Tl4Si5O12 (C2/c): theory against experiment

### Volume
| source | value | notes |
|---|---|---|
| DFT (r2SCAN) | 16.88 Å³/atom | calculated |
| PBE0 | 17.39 Å³/atom | calculated |
| lab | 16.57 Å³/atom | 293 K, diffraction |